DFT results

Compound & Symmetry & expt. & Theory & Result \\
\hline
Li$_{3}$Pd$_{2}$Sn & Fddd & - & r2SCAN & plasma frequency ω$_{p}$ 4.76 eV; RMS Fermi velocity 7.58 ×10⁵ m/s; ρλ 17.5 ×10⁻¹⁶ Ω m²; ω$_{p}$,min 4.01 eV; highest plasma frequency ω$_{p}$ in any direction 5.46 eV; resistivity–mean free path product along the best axis 15.1 ×10⁻¹⁶ Ω m² \\
Ga$_{2}$Te$_{2}$IBr & Cm & - & r²SCAN+rVV10 & hole effective mass along the b axis 0.55 mₑ; effective mass of holes at an angle of 20° to [101] 1.4 mₑ; effective mass of holes at an angle of 23° to [10$\bar{1}$] 2.3 mₑ \\
ScMo$_{13}$P$_{9}$ & P$\bar{6}$m2 & - & r2SCAN & Sc 3d partial density of states at the Fermi level per eV per Sc atom 0.24; Mo 4d partial density of states at the Fermi level per eV per Mo atom 0.68; P 3p partial density of states at the Fermi level per eV per P atom 0.075 \\
YPdZn & C2/m & - & r2SCAN & density of electronic states at ε$_{F}$ 0.59 per eV per atom \\
sodium tetraamidogallate & P2$_{1}$/c & - & r²SCAN+rVV10 & average electron effective mass 0.44 mₑ \\
bismuth telluride & R3m & Bi2Te3 (R-3m): band gap = 0.21 eV & GW (G₀W₀@r²SCAN) & calculated E$_{gap}$ 0.79 eV \\
Tb$_{4}$RhCd & F$\bar{4}$3m & - & r2SCAN & Bader volume averaged over Tb sites 23.2 Å3; Bader volume averaged over Rh sites 31.1 Å3; Bader volume averaged over Cd sites 32.0 Å3 \\
TaNbPt$_{2}$Ga$_{2}$ & Pm & - & r²SCAN shifted to the HSE06 gap & n(589 nm) nearly ⊥ bc 5.46; refractive index at 589 nm for light polarized along b 5.49; index of refraction at 589 nm for light polarized 3° from the c-axis 5.50 \\